r²SCAN predicts that InAlN2 (space group P3m1) (+0.75% uniaxial strain along [0001]) has a mean transverse strain of -0.198 %.

r²SCAN+D3(BJ) predicts that La4SnS3 (space group I4/mmm) has a volume of 28 Å³ per atom.

r²SCAN+rVV10 predicts that tetragonal Ir5Rh3 (space group P4/mmm) has a volume of 14 Å³ per atom.

r²SCAN gives monoclinic MgZn5SSe5 (space group Cm) a formation energy of -0.8 eV per atom.

In experiments on ZnTe (F-43m) at ambient pressure, the band gap is 2.39 eV (2 K). evGW0@r²SCAN predicts that hexagonal ZnTe (space group P63mc) (at 2 GPa) has a calculated band gap of 2.8 eV.

MS-B86bl predicts that trigonal AlAu2Cu9 (space group P-3m1) has a volume of 13 Å³ per atom.

r²SCAN gives orthorhombic SbAlNP (space group P2221) (on the lattice of GaAlNP) a mean distance to the nearest neighbour of 2.025 Å and a mean distance from the Sb site to its 4 nearest neighbours of 2.353 Å.

GGA-PBEsol gives trigonal KInS2 (space group P3m1) (remark: without LO-TO splitting) a highest zone-center phonon of 286 cm⁻¹.

r²SCAN predicts that orthorhombic Cr2MoSi (space group Ama2) has a calculated band gap of 0.0 eV.

GGA-PBEsol gives ScCuSi (space group P63/mmc) a bulk modulus of 115 GPa.

r²SCAN predicts that cubic VAu7 (space group Fm-3m) (on the lattice of VRh7) has a lowest optical phonon at the zone centre (negative if imaginary) of 86.08 cm⁻¹.

vdW-DF gives tetragonal La3AuN3 (space group P4/mmm) a density of states within about 0.2 eV of the Fermi level of 0.296 states/eV per atom.

MACE-MPA-0 (machine-learned potential) predicts that tetragonal Mg3BN3 (space group P4/mmm) has a shear modulus (Hill average) of 50.18 GPa, a Young's modulus (Hill average) of 127.3 GPa, an elastic constant C11 of 225.4 GPa, an elastic constant C12 of -4.18 GPa, an elastic constant C13 of 47.07 GPa and an elastic constant C33 of 195.4 GPa.

r²SCAN predicts that trigonal HfZr2SiC4 (space group P3m1) (+1.5% biaxial strain in the (11-20) plane) (remark: doubtful) has a mean electronic relative permittivity of 12.46 and a long-wavelength refractive index (mean over directions) of 3.530.

r²SCAN gives tetragonal Y3Ru2Au (space group P4/mmm) (-1.5% uniaxial strain along [100]) (remark: without LO-TO splitting) a highest zone-center phonon of 211 cm⁻¹.

r²SCAN+D3(BJ) gives monoclinic HfH2S2 (space group C2/m) a volume of 19 Å³ per atom.

GGA-PBEsol predicts that corundum-type Ir2O3 has a hole mass (harmonic mean over directions) of 3.679 m_e, a shear modulus (Hill average) of 93.58 GPa, a Young's modulus (Hill average) of 251.8 GPa, an elastic constant C11 of 392.8 GPa and an elastic constant C12 of 248.9 GPa.

N12 gives NaAuPbTe2 (space group P2/c) (remark: doubtful: it includes the strain energy of another functional's geometry) a formation energy of -0.4 eV per atom.

DSH gives monoclinic BaZnH2O2At2 (space group Cm) a calculated band gap of 4.2 eV.

r²SCAN gives monoclinic B4As3P (space group Cm) a mean distance from P to its 4 nearest neighbours of 1.998 Å and a mean distance from As to its 4 nearest neighbours of 2.060 Å.

In experiments on InN (F-43m), the band gap is 0.61 eV (zincblende, direct). PBE0 gives cubic InN (space group F-43m) a calculated band gap of 1.1 eV.

GGA-PBEsol predicts that orthorhombic InGa2P3 (space group Cmc21) (-1.2% biaxial strain in the (100) plane) has an energy relative to the unstrained cell of 3.235 meV/atom and a mean in-plane stress, positive in tension of -1.999 GPa.

HSE predicts that trigonal TlGa3Al2P6 (space group P3m1) has a calculated smallest direct gap of 1.339 eV.

Experiment gives SiO2 (P3121) at ambient pressure a Poisson's ratio of 0.079 (295 K, Voigt-Reuss-Hill average of measured elastic constants) and a transverse speed of sound of 4.09 km/s (295 K, Voigt-Reuss-Hill average of measured elastic constants). Experiment gives SiO2 (alpha quartz, P3121) at ambient pressure a C44 of 57.94 GPa (single crystal). Experiment gives SiO2 (quartz, P3121) at ambient pressure a longitudinal speed of sound of 5970 m/s (mean over crystal orientations). Experiment gives SiO2 (α-quartz, P3121) at ambient pressure a Debye temperature of 570 K (298 K, from elastic constants). PET-OMAD-S (machine-learned potential) predicts that alpha-quartz SiO2 (space group P3221) (at 1.5 GPa) has an elastic constant C44 of 51.46 GPa, a Poisson's ratio (Hill average) of 0.133, a longitudinal speed of sound in a polycrystal of 5.650 km/s, a transverse speed of sound in a polycrystal of 3.676 km/s and an elastic Debye temperature of 519.2 K.

r²SCAN predicts that monoclinic HfZr2VN4 (space group P2/m) has a mean distance from the V site to its 6 nearest neighbours of 2.226 Å.

r²SCAN predicts that monoclinic In3YSb2S6 (space group Cm) (remark: doubtful) has an electron effective mass of 0.44 electron masses.

r²SCAN predicts that tetragonal CoSn2 (space group I4/mcm) has a density of states within about 0.2 eV of the Fermi level of 0.450 states/eV per atom, a Drude plasma energy (mean over directions) of 4.667 eV, a Drude plasma energy (in the basal plane) of 5.021 eV, a Drude plasma energy (along c) of 3.861 eV, a resistivity times mean free path, ρλ (mean over directions) of 13.96 10⁻¹⁶ Ω m² and a resistivity times mean free path, ρλ (in the basal plane) of 12.14 10⁻¹⁶ Ω m².

MACE-MPA-0+D3(BJ) (machine-learned potential) predicts that orthorhombic CaO4Br2 (space group Ccce) (on the lattice of SrO4Br2) (remark: without LO-TO splitting) has a highest zone-center phonon of 687 cm⁻¹.

LDA gives ZnIn2SnN4 (space group I-4) (remark: without LO-TO splitting) a highest zone-center phonon of 617 cm⁻¹.

As measured, MoO3 (P21/c) has a volume of 13.18 Å³/atom (diffraction). GGA-PBEsol predicts that β′-MoO3 has a volume of 14 Å³ per atom.

PET-OMAD-S (machine-learned potential) gives cubic BaMg3Se4 (space group Pm-3m) (remark: doubtful: the cell and its end members may not have kept one structure) an energy of mixing from MgSe and BaSe in the Fm-3m structure of 279.1 meV/atom.

HSE gives Ba2Mg3In (space group R-3m) a calculated band gap of 0.0 eV.